How well do first-principles methods describe Fe3Sn (P63/mmc)?

Lattice constant c. Calculations give 4.253 Å with GGA-PBEsol. In the lab it is 4.361 Å (Ni3Sn type (D0_19), X-ray diffraction), 4.353 Å (powder, X-ray diffraction) and 4.36 Å (DO19).

Lattice constant a. Calculations give 5.352 Å with GGA-PBEsol. In the lab it is 5.462 Å (powder X-ray diffraction) and 5.458 Å (Ni3Sn type (D0_19), X-ray diffraction).

Net moment. Calculations give 1.595 μB/atom with LDA (VWN), 1.64 μB/atom with GGA-PBEsol, 1.649 μB/atom with AM05, 1.758 μB/atom with OFR2, 1.89 μB/atom with r²SCAN, 2.129 μB/atom with HSEsol, 2.114 μB/atom with HISS, 1.65 μB/atom with GGA-PBE, 1.64 μB/atom with PBEsol+SOC, 1.716 μB/atom with revTPSS, 1.701 μB/atom with TM, 1.862 μB/atom with mBEEF, 1.554 μB/atom with DFT-LDA and 2.096 μB/atom with HSE. In the lab it is 1.7 μB/atom (at 2 K, by SQUID magnetometry, on a single crystal).